PBE run on titanium cobalt germanide TiCo6Ge6 in P6/mmm, no. 191 finished: electronic DOS in a window of about ±0.4 eV centered on the Fermi energy = 0.819 states/eV per atom
PBE+D3(BJ) run on NbWS4 in P-6m2, V substituting for Nb, 1 in 4 finished: electronic DOS in a window of about ±0.4 eV centered on the Fermi energy = 0.338 states/eV per atom, spin polarization P close to the Fermi level = -7.76 %, net magnetic moment of the simulation cell (spin only) = 1.646 Bohr magnetons, maximum site-projected spin moment = 0.732 Bohr magnetons
PBE run on PtPdTe2Se2 in Pm, no. 6 finished: electronic DOS in a window of about ±0.4 eV centered on the Fermi energy = 0.392 states/eV per atom
WC run on cobalt nickel silicide Co3NiSi8 in Pm-3m, no. 221, neutral Ni antisite on the Si site, simulation box of 24 atoms finished: electronic DOS in a window of about ±0.4 eV centered on the Fermi energy = 0.395 states/eV per atom
PBEsol run on NbSiP in P4/nmm, no. 129, neutral vacancy on the Si sublattice, simulation box of 24 atoms finished: electronic DOS in a window of about ±0.4 eV centered on the Fermi energy = 0.349 states/eV per atom
PBEsol run on InP3 in R-3m, As substituting for P, 8.33% As (remark: doubtful) finished: electronic DOS in a window of about ±0.4 eV centered on the Fermi energy = 0.143 states/eV per atom
r2SCAN run on tantalum tungsten nitride TaWN2 in Pmm2, no. 25, substitutional Hf on the W site, doped with 25% Hf, biaxially strained by +1% in the (010) plane ({11-20} in parent hexagonal indices) finished: electronic DOS in a window of about ±0.4 eV centered on the Fermi energy = 0.251 states/eV per atom
r2SCAN run on intermetallic GaSn in I-4m2, no. 119, substitutional Bi on the Sn site, 1 in every 16 substituted finished: electronic DOS in a window of about ±0.4 eV centered on the Fermi energy = 0.473 states/eV per atom
PBE run on intermetallic Co2Pd in I4/mmm, no. 139, substitutional Ni on the Pd site, with 20% nickel finished: electronic DOS in a window of about ±0.4 eV centered on the Fermi energy = 1.072 states/eV per atom, spin polarization P close to the Fermi level = -65.54 %, net magnetic moment of the simulation cell (spin only) = 19.14 Bohr magnetons, maximum site-projected spin moment = 1.763 Bohr magnetons
LDA run on Hf2Zr2C3N in R-3m finished: electronic DOS in a window of about ±0.4 eV centered on the Fermi energy = 0.153 states/eV per atom
PBE run on NbSiC2 in P3m1, no. 156, substitutional Bi on the Si site (site 2 of 3), with 11.1% bismuth finished: electronic DOS in a window of about ±0.4 eV centered on the Fermi energy = 0.347 states/eV per atom
PBE run on Hf3TaSe7Te in P3m1, no. 156, neutral vacancy on the Se sublattice (site 5 of 7), simulation box of 36 atoms finished: electronic DOS in a window of about ±0.4 eV centered on the Fermi energy = 0.412 states/eV per atom
r2SCAN+rVV10 run on Pd2Si (palladium silicide) in P31m, no. 157, neutral Pd antisite on the Si site (site 2 of 2), simulation box of 27 atoms finished: electronic DOS in a window of about ±0.4 eV centered on the Fermi energy = 0.356 states/eV per atom
GFN1-xTB (tight binding) run on CSi7 in P-4m2, no. 115, neutral Si antisite on the C site, simulation box of 32 atoms finished: electronic DOS in a window of about ±0.4 eV centered on the Fermi energy = 0.102 states/eV per atom
PBEsol run on B1 hafnium nitride finished: electronic DOS in a window of about ±0.4 eV centered on the Fermi energy = 0.302 states/eV per atom, polycrystalline shear modulus in the Voigt-Reuss-Hill approximation = 169.9 GPa, VRH-averaged elastic modulus E = 427.4 GPa, elastic constant C11 = 648.1 GPa, elastic constant C12 = 116.4 GPa, elastic constant C44 = 125.0 GPa [measured: shear modulus 141 GPa (isotropic average), Young's modulus 420 GPa (ceramic, 298 K, 5% porosity), C11 679 GPa (295 K, neutron scattering), C12 119 GPa (rock salt), C44 150 GPa (rock salt)]
vdW-DF-cx run on lithium yttrium silver phosphide LiYAgP2 in P2/m, no. 10, neutral interstitial N, simulation box of 30 atoms finished: electronic DOS in a window of about ±0.4 eV centered on the Fermi energy = 0.330 states/eV per atom